First-principles data

B-doped wurtzite Al$_{0.67}$Sc$_{0.33}$N with B on 16.7% of cation sites, (0001) growth plane, +3% biaxial strain, disorder represented by a single quasi-random Al$_{24}$Sc$_{16}$B$_8$N$_{48}$ supercell by r²SCAN+rVV10 (remark: not checked against measurements) -> cell length a 3.315 Å, unit-cell edge c 4.684 Å
FeB-type TiB by DFT-PBEsol -> cell length a 6.0582 Å, cell parameter along the b axis 3.0332 Å, unit-cell edge length c 4.527 Å [observed: a = 6.12, b = 3.06, c = 4.56 Å (diffraction, on the paper's own axes)]
tetragonal Hf$_2$Pd$_2$In (P4/mbm, #127) by RPBE (remark: the lattice has imaginary phonons at 295 K in one or more functionals) -> cell length a 7.6183 Å, unit-cell edge length c 3.4161 Å
polar Pca2₁ phase of Hf$_{0.5}$Zr$_{0.5}$O$_2$ with 3.12 cat.% Ba and compensating vacancies on 1.56% of O sites, (111) growth plane, 0% biaxial strain, disorder represented by a single quasi-random Zr$_{16}$Hf$_{15}$BaO$_{63}$ supercell by DFT-PBEsol (remark: not checked against measurements) -> cell length a 5.261 Å, cell parameter b 5.040 Å, unit-cell edge c 5.080 Å
polar orthorhombic (Pca21) Hf$_{0.5}$Zr$_{0.5}$O$_2$ with Ga on 9.38% of the cation sites and V on 9.38% of the cation sites, zero stress, one Hf$_{13}$Zr$_{13}$Ga$_3$V$_3$O$_{64}$ special quasirandom structure (SQS) by DFT (LDA) (remark: not checked against measurements) -> cell length a 5.204 Å, cell parameter b 4.946 Å, unit-cell edge c 4.980 Å
polar Pca2₁ phase of HfO$_2$ with 6.25 cat.% Sc and compensating vacancies on 1.56% of O sites, (111) growth plane, -1% biaxial strain, disorder represented by a single quasi-random Hf$_{30}$Sc$_2$O$_{63}$ supercell by DFT-r2SCAN (remark: not checked against measurements) -> cell length a 5.212 Å, cell parameter b 5.008 Å, unit-cell edge c 5.063 Å
zinc blende AlN with Si on 6.25% of the cation sites and compensating vacancies on 2.08% of the cation sites, stress-free, one quasi-random Al44Si3N48 cell by r²SCAN+rVV10 (remark: not checked against measurements) -> cell length a 4.354 Å
polar orthorhombic (Pca21) Hf0.5Zr0.5O2 with Y on 6.25% of the cation sites, Ti on 3.12% of the cation sites and compensating vacancies on 1.56% of the O sites, stress-free, one quasi-random Zr15Hf14Y2TiO63 cell by r²SCAN+rVV10 (remark: not checked against measurements) -> cell length a 5.247 Å, cell parameter b 5.062 Å, unit-cell edge c 5.088 Å
rutile TiO2 with 1 Be for Ti and 2 F for O in 8 formula units, lowest arrangement found, stress-free, space group Cm, the ideal rutile cell's axes a ≤ b by r²SCAN+rVV10 (remark: not checked against measurements) -> a-axis length 4.585 Å, unit-cell edge length b 4.628 Å, cell parameter along the c axis 2.928 Å, volume per formula unit 31.07 Å3, maximum absolute deviation of the lattice angles α, β, γ from 90° 0.6 degrees
ferroelectric orthorhombic phase of HfO$_2$ with 75% Zr on cation sites, the dopants filling neighbouring cation layers perpendicular to [100] one after another, unstrained Zr$_{24}$Hf$_8$O$_{64}$ supercell by DFT-r2SCAN -> cell length a 5.277 Å, cell parameter b 5.061 Å, unit-cell edge c 5.088 Å
layered hexagonal phase of AlN with an indium cation fraction of 16.7%, constrained to stay flat, 0% biaxial strain relative to the wurtzite phase's (0001) plane, one Al$_{40}$In$_8$N$_{48}$ SQS cell by DFT-PBEsol (remark: not checked against measurements) -> cell length a 3.179 Å, unit-cell edge c 4.658 Å
polar Pca2₁ phase of ZrO$_2$ with 6.25 cat.% K and compensating vacancies on 4.69% of O sites, zero stress, one Zr$_{30}$K$_2$O$_{61}$ special quasirandom structure (SQS) by r²SCAN+rVV10 (remark: not checked against measurements; a more distorted form of the stress-free polar phase is lower) -> cell length a 5.288 Å, cell parameter b 5.047 Å, unit-cell edge c 5.140 Å
rutile TiO2 with 4 Mg for Ti and 8 Ta for Ti in 12 formula units, lowest arrangement found, stress-free, space group P42/mnm, the ideal rutile cell's axes a ≤ b by DFT (LDA) (remark: not checked against measurements) -> a-axis length 4.688 Å, unit-cell edge length b 4.688 Å, cell parameter along the c axis 3.038 Å, volume per formula unit 33.39 Å3
layered hexagonal phase of GaN with a boron cation fraction of 4.17%, constrained to stay flat, +1% biaxial strain relative to the wurtzite phase's (0001) plane, one Ga$_{46}$B$_2$N$_{48}$ SQS cell by r²SCAN+rVV10 (remark: not checked against measurements) -> cell length a 3.182 Å, unit-cell edge c 5.041 Å
BaNiO3-type BaZrSe$_3$ by DFT-r2SCAN (remark: without dispersion, so weakly bound layers or chains may lie too far apart) -> cell length a 7.210 Å, unit-cell edge length c 6.433 Å
anatase TiO$_2$ with 1 Ti replaced by Si in a supercell of 8 formula units, (101) film at +2% biaxial strain, space group Cm, the ideal anatase cell's axes by DFT-PBEsol (remark: not checked against measurements) -> a-axis length 3.684 Å, unit-cell edge length b 3.803 Å, cell parameter along the c axis 9.622 Å, volume per formula unit 33.69 Å3, maximum absolute deviation of the lattice angles α, β, γ from 90° 1.6 degrees
wurtzite ZnO, stress-free by DFT-PBEsol -> cell length a 3.229 Å, unit-cell edge c 5.214 Å
wurtzite AlN with Lu on 4.17% of the cation sites, stress-free, one quasi-random Al46Lu2N48 cell by DFT-HSE06 (remark: not checked against measurements) -> cell length a 3.131 Å, unit-cell edge c 4.992 Å
wurtzite Al$_{0.75}$Sc$_{0.25}$N with Mg on 12.5% of the cation sites and compensating vacancies on 4.17% of the N sites, zero stress, one Al$_{30}$Sc$_{12}$Mg$_6$N$_{46}$ special quasirandom structure (SQS) by DFT (LDA) (remark: not checked against measurements) -> cell length a 3.255 Å, unit-cell edge c 4.928 Å
YAg2 (I4/mmm) by DFT-PBEsol -> cell length a 3.674 Å, unit-cell edge length c 9.115 Å [observed: a = 3.701, c = 9.201 Å (MoSi2 type)]
rutile phase of TiO$_2$, (110) epi film, biaxial strain 0%, SG P42/mnm, ideal rutile axes a ≤ b by DFT (LDA) (remark: not checked against measurements) -> a-axis length 4.552 Å, unit-cell edge length b 4.552 Å, cell parameter along the c axis 2.919 Å, volume per formula unit 30.24 Å3
(Mg, Hf) co-doped layered hexagonal AlN with 12.5% Mg and 12.5% Hf on the cation sites, layers held flat, zero stress, one Al$_{36}$Mg$_6$Hf$_6$N$_{48}$ special quasirandom structure (SQS) by DFT-PBEsol (remark: not checked against measurements) -> cell length a 3.390 Å, unit-cell edge c 4.251 Å
polar Pca2₁ phase of Hf$_{0.5}$Zr$_{0.5}$O$_2$ with 6.25 cat.% Ga and compensating vacancies on 1.56% of O sites, (111) growth plane, 0% biaxial strain, disorder represented by a single quasi-random Hf$_{15}$Zr$_{15}$Ga$_2$O$_{63}$ supercell by DFT-PBEsol (remark: not checked against measurements) -> cell length a 5.237 Å, cell parameter b 5.022 Å, unit-cell edge c 5.048 Å
BaZrO$_3$ perovskite, (001) film at +2% biaxial strain, space group Fmmm, pseudocubic axes a ≤ b by DFT (LDA) (remark: not checked against measurements; its symmetry isn't settled) -> a-axis length 4.229 Å, unit-cell edge length b 4.229 Å, cell parameter along the c axis 4.097 Å, volume per formula unit 73.26 Å3, ⟨B–X–B⟩ angle (B = octahedral cation, X = bridging anion) 171.8 degrees
magnesium- and hafnium-codoped wurtzite GaN, with 4.17% and 4.17% of cation sites occupied, respectively, zero stress, one Ga$_{44}$Mg$_2$Hf$_2$N$_{48}$ special quasirandom structure (SQS) by DFT-r2SCAN (remark: not checked against measurements) -> cell length a 3.208 Å, unit-cell edge c 5.199 Å
layered hexagonal phase of GaN with a lanthanum cation fraction of 33.3%, constrained to stay flat, +2% biaxial strain relative to the wurtzite phase's (0001) plane, one Ga$_{32}$La$_{16}$N$_{48}$ SQS cell by DFT-PBEsol (remark: not checked against measurements) -> cell length a 3.500 Å, unit-cell edge c 5.576 Å
Y:ZrO$_2$ (polar Pca2_1, 12.5% cation substitution, adjacent cation planes ⊥ a filled in sequence, compensating vacancies on 3.12% of O sites), unstrained Zr$_{28}$Y$_4$O$_{62}$ supercell by DFT-HSE06 (remark: not checked against measurements; the polar phase is strongly distorted) -> cell length a 5.258 Å, cell parameter b 5.109 Å, unit-cell edge c 5.117 Å
(10$\bar{1}$0)-plane 180° domain wall of wz-Zn$_{0.750}$Cd$_{0.250}$O, inversion domain boundary of zigzag IDB* type, one randomly generated alloy arrangement with 216 sites by r²SCAN+rVV10 -> lattice parameter a of a single domain 3.320 Å, unit-cell edge c of a single domain 5.303 Å
orthorhombic IrIn$_2$ (Fddd, #70), a is the shortest and c the longest lattice vector by DFT-r2SCAN -> cell length a 5.357 Å, cell parameter along the b axis 9.912 Å, unit-cell edge length c 18.066 Å
layered hexagonal (held flat) AlN with B on 4.17% of the cation sites, clamped to the wurtzite phase's (0001) plane at 0% biaxial strain, one quasi-random Al46B2N48 cell by DFT (LDA) (remark: not checked against measurements) -> cell length a 3.067 Å, unit-cell edge c 4.429 Å
rutile TiO2 with 1 In for Ti and 1 Cl for O in 8 formula units, lowest arrangement found, stress-free, space group Cm, the ideal rutile cell's axes a ≤ b by DFT-PBEsol (remark: not checked against measurements) -> a-axis length 4.756 Å, unit-cell edge length b 4.761 Å, cell parameter along the c axis 3.011 Å, volume per formula unit 33.99 Å3, maximum absolute deviation of the lattice angles α, β, γ from 90° 4.6 degrees
wurtzite ZnO with Li on 8.33% of the cation sites and compensating vacancies on 4.17% of the O sites, stress-free, one quasi-random Zn44Li4O46 cell by DFT-PBEsol (remark: not checked against measurements) -> cell length a 3.234 Å, unit-cell edge c 5.220 Å